Simulation summary

## anti-NiAs-type niobium(III) nitride
revPBE results
DOS near E<sub>F</sub> (about ±0.2 eV): 0.205 states/eV per atom
mean carrier speed at the Fermi energy: 4.495 10⁵ m/s

## GeSi<sub>2</sub>N<sub>4</sub> (space group Pm, No. 6), under uniaxial strain of -0.8% in the [001] direction
SevenNet-0+D3(BJ) (machine-learned potential) results
strain-induced change in total energy: 0.545 meV per atom
σ<sub>uniaxial</sub> (tensile > 0): -1.965 GPa

## Ti2PdAu (space group Pmm2)
DFT-LDA results
remark: doubtful: it includes the strain energy of another functional's geometry
enthalpy of formation: -0.51 eV atom⁻¹

## rock-salt sodium hydride
DFT (PBE) results
calculated band gap: 3.80 eV

## Ga<sub>2</sub>Mg<sub>4</sub>O<sub>7</sub> (space group P6<sub>3</sub>/mmc, No. 194), pressurized to 8 GPa
r2SCAN+rVV10 results
harmonic mean of the directional hole effective masses: 2.576 m_e

## Al<sub>2</sub>InPAs<sub>2</sub> (space group Imm2, No. 44), biaxial ε<sub>∥</sub> = +2.4%, (010) plane
HSE06@PBE results
calculated minimum direct energy gap: 1.626 eV

## In<sub>2</sub>ScYN<sub>4</sub> (space group P2/m, No. 10), under uniaxial strain of +0.5% in the [100] direction
DFT (PBEsol) results
volume per atom: 12.6 A^3/atom

## In<sub>2</sub>PI (space group P3m1, No. 156), biaxial ε<sub>∥</sub> = -0.8%, (0001) plane
PBE+D3(BJ) results
perpendicular strain ε<sub>⊥</sub> along the (0001) normal: 0.501 %

## Na<sub>2</sub>SO (space group P31m, No. 157)
PBE0@PBE results
calculated minimum direct energy gap: 3.624 eV

## ordered Hf<sub>0.5</sub>Zr<sub>0.5</sub>S<sub>2</sub>, sheet
DFT (PBE) results
harmonic mean of the directional hole effective masses: 0.261 m_e

## InCu<sub>2</sub>ScO<sub>4</sub> (space group C2/m, No. 12), biaxial ε<sub>∥</sub> = -1.5%, (010) plane
DFT-LDA results
calculated band gap: 1.20 eV

## ordered Ga<sub>0.375</sub>Al<sub>0.625</sub>N (space group P3m1, No. 156), 25% unlike-species pairs, P3m1 ordering
DFT (PBEsol) results
enthalpy of formation: -1.18 eV atom⁻¹

## TiGe<sub>2</sub>O<sub>6</sub> (space group C2, No. 5), under uniaxial strain of -1.5% in the [001] direction
rigid-ion Morse (force field) results
σ<sub>uniaxial</sub> (tensile > 0): -0.452 GPa

## ordered NbAs<sub>0.5</sub>P<sub>0.5</sub> (space group Pc, No. 7), under uniaxial strain of -1% in the [100] direction
PET-OMAD-S (machine-learned potential) results
volume per atom: 16.3 A^3/atom

## Mn6ZnGeC2 (space group P4/mmm), +1.5% uniaxial strain along [001], other dimensions held
DFT-LDA results
total magnetic moment per atom: 0.72 μB per atom

## wolframite nickel tungsten oxide, spin-restricted
LDA+U results
remark: doubtful: it includes the strain energy of another functional's geometry
total energy minus that of the run with ferromagnetic starting moments: 2055 meV per Ni atom

## MoTiSi<sub>4</sub> (space group F222, No. 22), under uniaxial strain of +3% in the [001] direction
PET-OMat-S (machine-learned potential) results
volume per atom: 14.0 A^3/atom

## divanadium nitride (V<sub>2</sub>N) (space group R-3m, No. 166), lattice parameters set to Mo<sub>2</sub>N values
DFT (PBE) results
DOS near E<sub>F</sub> (about ±0.2 eV): 1.060 states/eV per atom
mean carrier speed at the Fermi energy: 2.411 10⁵ m/s

## yttrium orthoscandate (YScO<sub>3</sub>) (space group R-3c, No. 167)
DFT (PBE) results
volume per atom: 12.7 A^3/atom

## AgCu<sub>3</sub>Br<sub>4</sub> (space group P-43m, No. 215), biaxial ε<sub>∥</sub> = -2%, (001) plane
DFT (PBE) results
volume per atom: 25.2 A^3/atom

## RuNi<sub>3</sub> (space group R-3m, No. 166)
DFT-LDA results
total magnetic moment per atom: 0.21 μB per atom

## CoNi3Si8 (space group Pm-3m), -0.5% biaxial strain in the (001) plane
DFT (PBE) results
remark: doubtful
DOS near E<sub>F</sub> (about ±0.4 eV): 0.185 states/eV per atom

## chalcopyrite CGSe, under uniaxial strain of +1% in the [001] direction
PET-OMAD-S+D3(BJ) (machine-learned potential) results
volume per atom: 20.8 A^3/atom
experimental value: unstrained CuGaSe2 (I-42d): volume 21.76 Å³/atom (293 K, diffraction)

## R8 Si (space group R-3)
HSE03 results
remark: doubtful: the gap is so narrow that the bands may be crossed or inverted
calculated minimum direct energy gap: 1.062 eV
experimental value: Si (Fd-3m): smallest direct gap 3.45 eV (low temperature)